{"formula": "Co3Al2B2", "sg": "Cmmm", "xc": "r²SCAN+rVV10", "shear modulus [GPa]": 127, "Young's modulus [GPa]": 316}
{"formula": "K3NpO6", "sg": "P21/c", "xc": "r2SCAN meta-GGA", "shear modulus [GPa]": 11, "Young's modulus [GPa]": 30}
{"formula": "Ni2ZrCaAs2", "sg": "P63/mmc", "xc": "r2SCAN meta-GGA", "shear modulus [GPa]": 54, "Young's modulus [GPa]": 138}
{"formula": "ReZr5Ba24O36", "sg": "P-3", "xc": "r2SCAN meta-GGA", "shear modulus [GPa]": 39, "Young's modulus [GPa]": 101}
{"formula": "Cu4SnP10", "sg": "R3m", "xc": "r2SCAN meta-GGA", "shear modulus [GPa]": 59, "Young's modulus [GPa]": 136}
{"formula": "Pb3Sc2Na3", "sg": "P63/mcm", "xc": "r2SCAN meta-GGA", "shear modulus [GPa]": 16, "Young's modulus [GPa]": 42}
{"formula": "B16TeSe15", "sg": "Cm", "xc": "r²SCAN+D4", "shear modulus [GPa]": 37, "Young's modulus [GPa]": 88}
{"formula": "BeCoTa4", "sg": "I422", "xc": "r2SCAN meta-GGA", "shear modulus [GPa]": 86, "Young's modulus [GPa]": 228}
{"formula": "rock-salt GaN", "sg": "Fm-3m", "xc": "r2SCAN meta-GGA", "shear modulus [GPa]": 163, "Young's modulus [GPa]": 400, "measured": "GaN (P63mc): shear modulus 123 GPa (isotropic average of measured elastic constants), Young's modulus 294 GPa"}
{"formula": "famatinite Cu3SbS4", "sg": "I-42m", "xc": "DFT (PBEsol)", "shear modulus [GPa]": 28, "Young's modulus [GPa]": 74}
{"formula": "AlGeSe3", "sg": "P-31m", "xc": "r²SCAN+D4", "shear modulus [GPa]": 18, "Young's modulus [GPa]": 46}
{"formula": "InScTe2", "sg": "R-3m", "xc": "r²SCAN+rVV10", "shear modulus [GPa]": 24, "Young's modulus [GPa]": 60}
{"formula": "Ga8In7VSb16", "sg": "I-42m", "xc": "r²SCAN+rVV10", "shear modulus [GPa]": 26, "Young's modulus [GPa]": 66}
{"formula": "VLiSiO4", "sg": "Cmcm", "xc": "r²SCAN+U", "shear modulus [GPa]": 83, "Young's modulus [GPa]": 211}
{"formula": "Zn3Nb3N", "sg": "Fd-3m", "xc": "r²SCAN+rVV10", "shear modulus [GPa]": 114, "Young's modulus [GPa]": 285}
{"formula": "Ga4Co5Tc", "sg": "P4/mmm", "xc": "r2SCAN meta-GGA", "shear modulus [GPa]": 92, "Young's modulus [GPa]": 237}
{"formula": "orthorhombic Al6Mn", "xc": "r2SCAN meta-GGA", "shear modulus [GPa]": 69, "Young's modulus [GPa]": 165}
{"formula": "RhNd2Ge3", "sg": "Pmm2", "xc": "r²SCAN+rVV10", "shear modulus [GPa]": 42, "Young's modulus [GPa]": 110}
{"formula": "Ti5CN4", "sg": "R-3m", "xc": "r²SCAN+rVV10", "shear modulus [GPa]": 208, "Young's modulus [GPa]": 506, "measured": "Ti5CN4 (alloy, Fm-3m): Young's modulus 451 GPa (298 K, sound velocity)"}
{"formula": "Ga3SiCN3", "sg": "Pmn21", "xc": "r2SCAN meta-GGA", "shear modulus [GPa]": 133, "Young's modulus [GPa]": 328}
{"formula": "CuLi", "sg": "Fd-3m", "xc": "r2SCAN meta-GGA", "shear modulus [GPa]": 19, "Young's modulus [GPa]": 51}
{"formula": "Co2Ir", "sg": "P63/mmc", "xc": "r2SCAN meta-GGA", "shear modulus [GPa]": 117, "Young's modulus [GPa]": 305}
{"formula": "CdKGe", "sg": "P21/c", "xc": "r2SCAN meta-GGA", "shear modulus [GPa]": 16, "Young's modulus [GPa]": 41}
{"formula": "SnAg3Mg4", "sg": "Im-3m", "xc": "r2SCAN meta-GGA", "shear modulus [GPa]": 21, "Young's modulus [GPa]": 58}